| Formula | Symmetry | System | Theory | Remark | Result | experiment |
|---|---|---|---|---|---|---|
| rock-salt SrS | Fm-3m, #225 | - | r²SCAN | without LO-TO splitting | highest phonon wavenumber at q = 0 (without LO–TO splitting) 185 1/cm | zone-centre TO phonon 194 cm⁻¹ (NaCl type) |
| ordered CuInS1.5Se0.5 | C2, #5 | uniaxial strain ∥ [010]: +1% | PET-OMAD-S+D3(BJ) (machine-learned potential) | without LO-TO splitting | highest phonon wavenumber at q = 0 (without LO–TO splitting) 323 1/cm | - |
| ZnGeN2 | Ima2, #46 | - | PET-OMAD-S (machine-learned potential) | - | lowest ω_opt(Γ) (< 0 if imaginary) -191.7 1/cm | - |
| SrHf7 | Pmm2, #25 | +2.25% equibiaxial strain in (001) | BLYP | - | volume 25.6 Å³ per atom | - |
| MnFeCoNi | P3m1, #156 | - | PBEsol | doubtful | net magnetic moment μ 0.40 Bohr magnetons per atom | MnFeCoNi (fcc, Fm-3m): saturation moment per atom 0.19 μB (as-cast, not at 0 K) |
| YSc4GaN6 | Cmmm | - | PBEsol | doubtful: the gap is so narrow that the bands may be crossed or inverted | computed electronic band gap 0.13 eV | - |
| TaSbS5 | I4mm, #107 | - | SevenNet-l3i5 (machine-learned potential) | without LO-TO splitting | highest phonon wavenumber at q = 0 (without LO–TO splitting) 499 1/cm | - |
| TaPtS4 | P2/m | - | PBE+D3(BJ) | - | volume 19.1 Å³ per atom | - |
| WMn | Cmmm, #65 | +1.12% shear deformation between [100] and [001] | vdW-DF-cx | - | net magnetic moment μ 0.62 Bohr magnetons per atom | - |
| Cd2STe | P63mc | - | HSE06 | - | computed minimum direct energy gap 0.939 eV | - |
| Mg3Al2N4 | C2/c | - | PBEsol | - | lowest ω_opt(Γ) (< 0 if imaginary) 151.9 1/cm; average electronic part of the relative permittivity 4.888; directionally averaged long-wavelength refractive index 2.211 | - |
| Pt3CoGe2Si2 | Pm, #6 | - | PBEsol | - | volume 14.6 Å³ per atom | - |
| MoIrCoNi | Pmmm, #47 | in the unit cell of NbIrCoNi | TPSS | - | net magnetic moment μ 0.34 Bohr magnetons per atom | - |
| Y2GeSiO7 | Cm, #8 | in the unit cell of In2GeSiO7 | PBE | - | computed minimum direct energy gap 5.020 eV | - |
| ordered Ga0.5Al0.5P | R3m, #160 | at a pressure of 1.5 GPa | PBEsol | - | m_h* (harmonic average over directions) 0.268 m_e | - |
| GeSi3O8 | C2/m | +1.6% biaxial strain in the (001) plane | rigid-ion Morse (force field) | - | volume 8.8 Å³ per atom | - |
| Co4Pt3Pd | Pmmm | - | PET-OMat-S (machine-learned potential) | - | volume 13.4 Å³ per atom | - |
| TiBr2 | Fm-3m, #225 | - | revPBE | doubtful: it includes the strain energy of another functional's geometry | enthalpy of formation -0.75 eV/atom | TiBr2 (P-3m1): formation enthalpy -402 kJ/mol (298 K) |
| KNbS3 | R3m, #160 | - | GW (G0W0 from PBE) | - | computed minimum direct energy gap 2.241 eV | - |
| scheelite RbO4I | - | - | PBE | without LO-TO splitting | highest phonon wavenumber at q = 0 (without LO–TO splitting) 810 1/cm | highest zone-centre phonon 853.3 cm⁻¹ (powder, 293 K, Raman) |
| RbVCl3 | P63/mmc, #194 | - | PBEsol | doubtful: the run may have ended in a false, metastable or unconverged electronic or spin state | computed electronic band gap 0.00 eV | - |
| CO2 | C2 | - | PBEsol | - | computed electronic band gap 7.49 eV | - |
| ordered In0.5Ga0.5P0.5Sb0.5 | Pmm2, #25 | -1.6% equibiaxial strain in (010) | PET-MAD-S 1.6 (machine-learned potential) | - | volume 26.5 Å³ per atom | - |
| MnTiO3-II | - | (0001) in-plane biaxial strain of +3%, no out-of-plane cell relaxation | r²SCAN | - | net magnetic moment μ 0.00 Bohr magnetons per atom | - |
| Ag2Bi2SO3 | Imm2 | - | r2SCAN+D3(BJ) | - | ρ 8.157 g/cc; average distance from each atom to its closest neighbor 2.258 Å; lattice constant a 4.458 Å; b-axis length 5.424 Å; length of lattice vector c 12.02 Å; mean distance between the Ag site and its first-shell neighbors 2.489 Å | - |
| rutile-type ZrO2 | - | - | MACE-MPA-0 (machine-learned potential) | - | volume 13.3 Å³ per atom | ZrO2 (P21/c): volume 11.88 Å³/atom (diffraction) |
| B11 TiCu | - | uniaxial strain ∥ [110]: -1.5% | r²SCAN | - | density of states N(E) averaged over approximately E_F ± 0.2 eV 0.582 states/eV per atom; avg. Fermi velocity v_F 3.972 10⁵ m/s; strain energy E_s 1.928 meV atom⁻¹; applied uniaxial stress (σ > 0 for tension) -2.539 GPa | - |
| CaLaTi2O6 | Fm-3m | at 4.5 GPa | r²SCAN | - | density of states N(E) averaged over approximately E_F ± 0.2 eV 0.247 states/eV per atom | - |
| InP | - | -1% equibiaxial strain in (001) | PBEsol | - | volume 25.0 Å³ per atom | unstrained InP (F-43m): volume 25.03 Å³/atom (diffraction) |
| IrPtGe2 | Pmn21, #31 | at a pressure of 3 GPa | r²SCAN | - | maximum first-shell Ir–neighbour separation r_max 3.084 Å; relative change in volume ΔV/V_0 -1.590 % | - |
| V3S2 | R32 | on the lattice of Ni3S2 | PBE | - | density of states N(E) averaged over approximately E_F ± 0.2 eV 1.038 states/eV per atom; directionally averaged bare plasma frequency 3.202 eV; bare in-plane plasma frequency ω_p,ab 2.808 eV; ω_p ∥ c 3.872 eV; direction-averaged ρλ 11.23 10⁻¹⁶ Ω m²; ρλ perpendicular to the c-axis 14.43 10⁻¹⁶ Ω m² | - |
| TiNbMoSi6 | P2, #3 | - | WC | - | density of states N(E) averaged over approximately E_F ± 0.2 eV 0.339 states/eV per atom | - |